{"compound": "SrGa2H6", "space_group": "Pa-3", "method": "DFT-HSE06", "calculated least direct gap [eV]": 4.46, "density [g/cm³]": 3.29, "energy above competing phases [meV/atom]": 84}
{"compound": "CaTi2O4-type magnesium chromite", "method": "Boltzmann equation in r2SCAN+U", "remark": "without scattering by spins", "mean lattice thermal conductivity in r2SCAN+U at 600 K [W/(m K)]": 5.70}
{"compound": "LuCuZnAs2", "space_group": "P2/m", "method": "Boltzmann equation in r2SCAN", "share of the lattice thermal conductivity that is tunnelling between modes at 300 K by the Boltzmann equation in r2SCAN [%]": 6.79, "mean width of the phonons, as a share of their frequency, at 300 K by the Boltzmann equation in r2SCAN [%]": 4.14}
{"compound": "CsRb2Hf3Ge3TaO16", "space_group": "Cm", "system": "(001) slab", "method": "DFT-r2SCAN", "surface energy [J/m²]": 0.7}
{"compound": "Ba7Zr6TiO21", "space_group": "R-3", "method": "DFT-r2SCAN", "shear modulus [GPa]": 102, "Young's modulus [GPa]": 253}
{"compound": "TiTaO4", "space_group": "Pmn21", "method": "DFT-r2SCAN", "remark": "the magnetic order is undecided", "largest atomic moment [μB]": 0.46, "magnetisation [T]": 0.17, "size of the spin polarisation at Fermi level [%]": 76, "lead of parallel spins over the best other order [meV per magnetic atom]": 3}
{"compound": "NbN", "space_group": "R-3m", "system": "(01-15) surface", "method": "DFT-PBEsol", "surface energy [J/m²]": 2.0}
{"compound": "Sr2Fe2O5", "space_group": "Pbam", "method": "DFT-r2SCAN", "volume [Å³ per atom]": 13, "experiment": "Sr2Fe2O5 (Ima2): volume = 13.57 Å³/atom (diffraction)"}